Calculated properties

crystal	space group	theory	remark	result	observed
MgInBr3	Pnma, #62	r2SCAN+rVV10	-	hole effective mass along the a axis 0.65 m0; hole effective mass along the b axis 1.1 m0; effective mass of holes in the c direction 4.3 m0	-
Y4Mg3Au	P4/mmm	r2SCAN meta-GGA	-	calculated band-gap energy 0.00 eV	-
Ca2NiRhO6	P2_1/c, #14	r2SCAN+U	-	net magnetization 0.00 μB per atom	-
KNiRhS3	P21/m	r2SCAN meta-GGA	-	energy above the convex hull 49 meV/atom; cohesive energy Ec 4.07 eV/atom; density 4.09 g cm⁻³	-
ScVRu2	P4/mmm, #123	r2SCAN meta-GGA	-	Sc-site Vzz 0.07 ×10²¹ V/m²; ηQ(Sc) 0.00; absolute value of the nuclear quadrupole coupling constant of scandium 0.368 MHz; highest nuclear quadrupole resonance frequency of scandium 0.079 MHz; V-site Vzz -0.83 ×10²¹ V/m²; ηQ(V) 0.00	-
Rb2In2Sb2O	C2/m	r2SCAN+rVV10	-	average Bader charge of Rb 0.78 e; average Bader charge of In 0.77 e; average Bader charge of Sb -0.87 e; average Bader charge of O -1.34 e	-
In2AlP3	I-4m2, #119	r2SCAN meta-GGA	-	average atomic basin volume of indium from Bader analysis 21.0 Å^3; average atomic basin volume of aluminum from Bader analysis 6.8 Å^3; average atomic basin volume of phosphorus from Bader analysis 31.4 Å^3	-
K2Tl2Te2S	C2/m, #12	r2SCAN+rVV10	-	interband part of Im ε(ω) at a photon energy of 3 eV 5.6; interband part of Im ε(ω) at a photon energy of 5 eV 7.7	-
MgTiPdAu	F-43m, #216	r2SCAN meta-GGA	metallic, and in good metals electrons carry most of the heat	Pugh's ductility index (B/G) 3.18; longitudinal wave velocity 4.47 km/s; shear wave velocity 2.10 km/s; average speed of sound 2.37 km/s; Debye temp. 278 K; minimum lattice thermal conductivity 0.75 W m⁻¹ K⁻¹	-
RbCrUO6	P2_1/c, #14	r2SCAN+U	-	atomic volume 16.3 Å³/atom	volume = 16.04 Å³/atom (293 K, diffraction)
Ra2MgAs2	Ibam, #72	r2SCAN+rVV10 shifted to the HSE06 gap	-	index of refraction for a-polarized light (589 nm) 3.35; RI at 589 nm (along b) 3.46; refractive index along the c axis at 589 nm 3.59	-
Ba2Pd6BiTe	C2/m	r2SCAN+rVV10	-	orbital-resolved DOS at EF for Ba 5d (eV⁻¹ per Ba atom) 0.28; orbital-resolved DOS at EF for Pd 4d (eV⁻¹ per Pd atom) 0.26; orbital-resolved DOS at EF for Bi 6s (eV⁻¹ per Bi atom) 0.039; orbital-resolved DOS at EF for Bi 6p (eV⁻¹ per Bi atom) 0.54; orbital-resolved DOS at EF for Te 5s (eV⁻¹ per Te atom) 0.045; orbital-resolved DOS at EF for Te 5p (eV⁻¹ per Te atom) 0.25	-
TaFeRuIr	Pmmm	r2SCAN meta-GGA	-	average atomic basin volume of tantalum from Bader analysis 12.1 Å^3; average atomic basin volume of iron from Bader analysis 10.6 Å^3; average atomic basin volume of ruthenium from Bader analysis 16.0 Å^3; average atomic basin volume of iridium from Bader analysis 18.7 Å^3	-
PbUO4	Pbcm, #57	HSE06 hybrid DFT	-	calculated direct band gap 3.17 eV; calculated energy gap including spin-orbit interaction 2.77 eV; calculated spin-orbit-corrected direct band-gap energy 2.83 eV	-
SrZn2WN4	I-42m	r2SCAN shifted to the HSE06 gap	-	ordinary refractive index at 589 nm 2.61; refractive index along the c axis at 589 nm 2.65	-
C10H10O7	P-1, #2	r2SCAN+rVV10	-	effective mass of electrons 5.10 m0	-